First-principles data

Calculations on SnS2 (space group Fd-3m) (-1% uniaxial strain along [110]) with HSEsol yield a calculated minimum direct band gap of 2.037 eV. Measurements on unstrained SnS2 (P-3m1) find a smallest direct gap of 2.88 eV (optical measurement).
With PBEsol, we obtain for ordered Li₂Sn₀.₅Si₀.₅P₂ (space group Amm2) (under 12 GPa pressure) a distance from lithium to the furthest atom in its first coordination sphere of 2.444 Å and a volumetric strain of -16.48 %.
Calculations on CrCoCl₃Br₃ (space group R3) with LDA yield a total magnetic moment per atom of 0.37 μB per atom.
Calculations on Cd₂PI (space group R3m) (-1.5% (0001) biaxial strain) with PBE+D3 yield an E_strain of 4.595 meV per atom and an average in-plane normal stress (+ tensile, − compressive) of -1.525 GPa.
Calculations on MnFeNi₆ (space group P4/mmm) (-2% (001) biaxial strain) with PET-OMat-S (machine-learned potential) yield an E_strain of 6.927 meV per atom and an average in-plane normal stress (+ tensile, − compressive) of -5.210 GPa.
With PBE, we obtain for hexagonal CdS ((0001)-plane biaxial strain: +1.5%, cell clamped out of plane) an E_strain of 4.348 meV per atom and an average in-plane normal stress (+ tensile, − compressive) of 1.722 GPa.
Calculations on AuSbS₂ (space group C2/m) (under 4 GPa pressure) with PBEsol (remark: doubtful) yield a total DOS at the Fermi energy of 0.307 states/eV per atom and a mean carrier speed at the Fermi energy of 6.837 10⁵ m/s.
Calculations on Ti₂W₂Cu (space group Cm) with MACE-MPA-0 (machine-learned potential) yield an atomic volume of 15.4 Å³ per atom.
Calculations on Sr₂AgInO₄ (space group P4/mmm) (with the lattice vectors of Ba₂AgInO₄) with r2SCAN yield a calculated minimum direct band gap of 1.803 eV.
With LDA, we obtain for TiTa₂Si₆ (space group C222) a formation energy of -0.61 eV atom⁻¹.
Calculations on HfPtGe₂ (space group Pmn2₁) (+2% (001) biaxial strain) with r2SCAN yield an atomic volume of 18.2 Å³ per atom.
With MACE-MPA-0 (machine-learned potential), we obtain for Mg8S4Se3Te (space group P3m1) an elastic stiffness coefficient c44 of 13.79 GPa, a Voigt-Reuss-Hill Poisson ratio ν_VRH of 0.350, a polycrystalline longitudinal sound velocity of 5.096 km/s, a transverse wave speed cT in a polycrystalline solid of 2.451 km/s and a Debye temperature from elastic constants of 276.9 K.
With PBE+D3(BJ), we obtain for ordered Hf₀.₅Zr₀.₅I₄ (space group P2) a hole conductivity effective mass (directional harmonic mean) of 0.629 mₑ.
Calculations on NaAgIn2S4 (space group C2/m) with PBEsol yield an atomic volume of 20.1 Å³ per atom.
Calculations on Pd3Ni4Ge4Si (space group I4mm) (+2% biaxial strain in the (001) plane, other dimensions held) with WC yield a D(E) averaged from about 0.4 eV below to about 0.4 eV above EF of 0.455 states/eV per atom, an E_strain of 10.50 meV per atom and an average in-plane normal stress (+ tensile, − compressive) of 5.763 GPa.
With r2SCAN, we obtain for YScAl2O6 (space group P-3m1) (on the lattice of YLuAl2O6) a mean nearest-neighbour distance of 1.938 Å and a Sc-site bond length averaged over the 6 nearest neighbours of 2.189 Å.
Calculations on KLaSn₂O₆ (space group Amm2) (-1% (010) biaxial strain) with PBEsol yield a calculated minimum direct band gap of 1.497 eV.
With PBE, we obtain for PtNi₇Si₈ (space group Cm) (-1.5% [010] uniaxial strain) an a-axis length of 11.47 Å, a length of lattice vector b of 6.642 Å, a c of 5.299 Å, a density ρ of 6.835 g/cm³, a mean nearest-neighbour distance of 2.303 Å and a shortest Pt–neighbor distance in the first coordination shell of 2.383 Å.
With PBE+D3(BJ), we obtain for AuBr (space group P4₂/ncm) (+2% [100] uniaxial strain) (remark: without LO-TO splitting) a highest phonon wavenumber at q = 0 (without LO–TO splitting) of 240 cm-1.
Calculations on FePd (space group Pm-3m) with PBEsol (remark: not the ground state) yield a D(E) averaged from about 0.2 eV below to about 0.2 eV above EF of 1.431 states/eV per atom, a mean carrier speed at the Fermi energy of 2.770 10⁵ m/s, a spin polarisation in the vicinity of the Fermi level of -85.70 %, an elastic stiffness coefficient c11 of 126.4 GPa, an elastic stiffness coefficient c12 of 211.9 GPa and an elastic stiffness coefficient c44 of 84.45 GPa.
Calculations on Ti₂RuFeO₆ (space group R3) with PBEsol yield an atomic volume of 9.6 Å³ per atom.
Calculations on PtCuAl₄ (space group P4/mmm) with PBEsol yield a formation energy of -0.34 eV atom⁻¹.
Calculations on Nb₄Co₇Cu (space group P2/m) (+0.5% [001] uniaxial strain) with PBEsol yield a D(E) averaged from about 0.4 eV below to about 0.4 eV above EF of 1.456 states/eV per atom, an E_strain of 0.296 meV per atom and a uniaxial stress (+ tensile, − compressive) of 1.330 GPa.
Calculations on Cs₂MgF₄ (space group I4/mmm) (under 2 GPa pressure) with PBEsol yield an atomic volume of 17.3 Å³ per atom.
With PBE, we obtain for zinc-blende AlSb an atomic volume of 30.1 Å³ per atom. In the lab, it shows a volume of 28.86 Å³/atom (diffraction).
With r2SCAN, we obtain for Pb₃HfTi₂O₉ (space group Cmmm) (under 6 GPa pressure) an atomic volume of 12.5 Å³ per atom.
Calculations on Na₃CuO₃ (space group P4₂/mnm) (+1.5% (110) biaxial strain) with PBEsol yield a perpendicular strain ε⊥ along the (110) normal of -0.773 %.
Calculations on Zr₃Nb₃C₂N₄ (space group P4mm) with PET-MAD-S 1.6 (machine-learned potential) yield a frequency of the lowest Γ-point optical mode (negative values denote imaginary frequencies) of 69.58 cm-1.
With r2SCAN+rVV10, we obtain for BiSbSeTe₂ (space group Cm) ((001)-plane biaxial strain: +4.5%, cell clamped out of plane) a calculated energy band gap of 0.52 eV.
With TPSS, we obtain for CoNi2Si6 (space group P-3m1) (-1.5% biaxial strain in the (0001) plane) a D(E) averaged from about 0.2 eV below to about 0.2 eV above EF of 0.181 states/eV per atom.
With PBE, we obtain for LiFe₆Ge₄ (space group R-3m) an a-axis length of 5.015 Å and a c of 19.65 Å. Experimentally, it has a = 5.045, c = 19.66 Å (rhombohedral, hexagonal axes).
With HSE06@PBE, we obtain for ordered Zn₂Sn₀.₅Si₀.₅O₄ (space group I-4) (with the lattice vectors of Zn₄GeSiO₈) a calculated energy band gap of 3.80 eV.